Simulation summary

r2SCAN+rVV10 gives monoclinic Zn₂Pb₂SeS₃ (#6) a mean atomic volume of 24.3 Å3/atom.

r2SCAN+rVV10 predicts that triclinic SnPb₂O₄ (#1) has a mean atomic volume of 17.6 Å3/atom.

r²SCAN gives orthorhombic Sr₄SSe₃ (#47) a mean atomic volume of 30.0 Å3/atom.

rVV10 predicts that 3R-NbS2 (R3m) (+1% biaxial strain in the (0001) plane) has a mean atomic volume of 20.3 Å3/atom.

GGA-PBEsol predicts that orthorhombic tungsten mononitride (#62) has a mean atomic volume of 10.0 Å3/atom. In experiments on WN (P-6m2), the volume is 10.23 Å³/atom (diffraction).

PBEsol0 predicts that ZnHfO3 (R-3) has a mean atomic volume of 11.3 Å3/atom.

AM05 gives HfMoCu (P4/nmm) a mean atomic volume of 15.7 Å3/atom.

PET-OMAD-S (machine-learned potential) predicts that AlB2N2P (I-4m2) has a mean atomic volume of 9.3 Å3/atom.

r²SCAN predicts that rhombohedral ZrTiN₂ (#166) has a mean atomic volume of 10.8 Å3/atom.

PBEsol+D3 predicts that rhombohedral Mg₃In₂O₆ (#160) has a mean atomic volume of 12.9 Å3/atom.

LDA predicts that rhombohedral zirconium ditelluride (#166) (at 3 GPa) has a mean atomic volume of 27.6 Å3/atom.

r²SCAN gives hexagonal CaAuAs (#187) (+4.5% uniaxial strain along [1-100]) a mean atomic volume of 23.1 Å3/atom.